## CsGaTe2 (C2/c, no. 15)
PBE0 results
calculated maximum bandgap in the neighbourhood of the Fermi energy: 2.973 eV
calculated E_LUMO − E_HOMO: 2.973 eV

## K2PtC2 (P-3m1)
DFT-PBEsol results
calculated minimum direct band gap: 0.945 eV

## KSbSe2 (P2/c, no. 13), (001) surface plane, d_slab = 6.3 Å
HSE06@PBE results
calculated E_gap: 1.70 eV

## TiNiSi2 (P4/mmm, no. 123)
PW91 results
DOS within ~0.4 eV of EF: 0.508 states/eV per atom

## ordered HgSe0.75Te0.25 (P3m1, no. 156), Bi incorporated on the Hg sublattice (Bi_Hg) (site 1 of 4), sublattice concentration 1/16
PET-OMat-S (machine-learned potential) results
energy of substitution: 0.32 eV

## ordered Ga0.5Al0.5Sb (R3m, no. 160), (11-20) surface plane, d_slab = 8.7 Å
DFT-PBEsol results
IP: 4.72 eV

## CsPbBr3 (I4/mcm), (100) surface, 7.9 Å film
DFT (LDA) results
IP: 6.16 eV
expt.: CsPbBr3 (orthorhombic perovskite, Pnma): ionisation energy = 6.53 eV (film, UPS with fitted band onset)

## A15 Nb3Ge (Pm-3n), neutral Ge vacancy, 32-atom cell, Nb-rich
PET-MAD-S 1.6 (machine-learned potential) results
defect formation energy: 2.89 eV

## HInO2 (Pmn21), neutral H vacancy, 32-atom cell
DFT-PBE results
mean outward NN displacement Δr around the defect: -0.009 Å
greatest distance moved by any host atom: 0.059 Å

## ordered Hf0.5Zr0.5N (P-6m2, no. 187), neutral Zr vacancy (V_Zr), 36 atoms per supercell, pure elements as reference
DFT-PBE results
defect formation energy: 3.70 eV

## ScInGa2O6 (P-3m1, no. 164), neutral Ga vacancy (V_Ga), 30 atoms per supercell, pure elements as reference
DFT-PBE results
remark: doubtful: it includes the strain energy of another functional's geometry
defect formation energy: 9.06 eV

## Bi2S3, Sb substituting for S (3-fold site) in a sheet, 1 in 18
r2SCAN+D3(BJ) results
net spin magnetisation per cell: 1 μB
maximum local spin moment: 0.361 μB

## AuCu3Sn4 (C2/m), Li substituting for Au, 1 in 4
PET-OMat-S (machine-learned potential) results
energy of substitution: 0.27 eV

## MgZn3O4 (Amm2), (010) surface, 7.9 Å film
DFT-PBE results
IP: 5.84 eV

## indium antimonide (Cmcm, no. 63), Sn incorporated on the In sublattice (Sn_In) (next to 6 Sb), sublattice concentration 1/12
rVV10 results
DOS within ~0.4 eV of EF: 0.421 states/eV per atom

## Co4SiGe (Pmc21)
revPBE results
DOS within ~0.4 eV of EF: 0.963 states/eV per atom
spin polarization ratio near the Fermi energy: -11.12 %
maximum local spin moment: 0.551 μB

## NiAs-type SnCu (P63/mmc), (10-10) surface, 10.6 Å film
WC results
calculated E_gap: 0.00 eV

## Li2IrReO6 (R-3, no. 148), Zn incorporated on the Li sublattice (Zn_Li), with 25% zinc
DFT-PBE results
lattice parameter a: 5.169 Å
c-axis length: 13.41 Å
average nearest-neighbor distance at the 3-coordinate dopant site: 1.933 Å
relative variation of the volume per atom: 1.981 %

## SrAu2O4 (I41/a), neutral Au vacancy, 28-atom cell
DFT-PBEsol results
calculated maximum bandgap in the neighbourhood of the Fermi energy: 1.257 eV
calculated E_LUMO − E_HOMO: 0.000 eV

## zinc germanium nitride (R3m, no. 160)
DFT-PBEsol results
lattice parameter a: 3.181 Å
c-axis length: 15.75 Å
crystallographic density Dx: 5.994 g cm⁻³
⟨dNN⟩: 1.872 Å
shortest interatomic distance: 1.781 Å

## Al4N3F3 (C2, no. 5), (100) surface plane, d_slab = 12.3 Å
HSE06@PBE results
calculated minimum direct band gap: 2.888 eV

## ordered In0.5Ga0.5S (R3m, no. 160)
PBE+D3(BJ) results
electron effective mass m*: 0.16 m₀

## CuPt-ordered GaAs0.5Sb0.5 (R3m, no. 160), neutral As antisite on the Sb site (As_Sb), 28 atoms per supercell, pure elements as reference
DFT-PBEsol results
remark: doubtful: it includes the strain energy of another functional's geometry
defect formation energy: -0.35 eV

## ordered Ga0.5Al0.5P (P3m1, no. 156), neutral Al antisite on the P site (Al_P) (site 4 of 6), 36 atoms per supercell
DFT-PBE results
maximum local spin moment: 0.006 μB

## delta′-niobium nitride
DFT-PBE results
formation energy: -1.15 eV/atom
expt.: NbN (phase not stated): formation enthalpy = -237.7 kJ/mol (298 K)

## BiSbSeTe2, neutral Sb vacancy (V_Sb) (next to 1 Se and 5 Te) in a sheet, 20 atoms per supercell
DFT (LDA) results
calculated maximum bandgap in the neighbourhood of the Fermi energy: 0.451 eV
calculated E_LUMO − E_HOMO: 0.000 eV

## CaHfO2F2 (R3m), (11-20) surface, 3.7 Å film
DFT-PBE results
IP: 6.14 eV

## BaSrSbVO6 (F-43m, no. 216)
PET-OMat-S (machine-learned potential) results
bulk modulus: 152 GPa

## calcium selenate (I4_1/a, no. 88), neutral Se vacancy (V_Se), 24 atoms per supercell, pure elements as reference
r2SCAN+D3(BJ) results
remark: doubtful: it includes the strain energy of another functional's geometry
defect formation energy: 6.76 eV

## ordered Ba0.75Ca0.25ZrO3 (P-42m, no. 111)
DFT-r2SCAN results
V/N: 14.5 Å³/atom

## ordered MoS1.5Te0.5 (Cm, no. 8), two-dimensional (2D) nanosheet, 2 monolayers
r2SCAN+D3(BJ) results
mh* (harmonic average over directions): 1.661 m₀

## CNTSe (I-4, no. 82), Ga incorporated on the Sn sublattice (Ga_Sn), sublattice concentration 1/4
DFT-PBEsol results
energy of substitution: -0.45 eV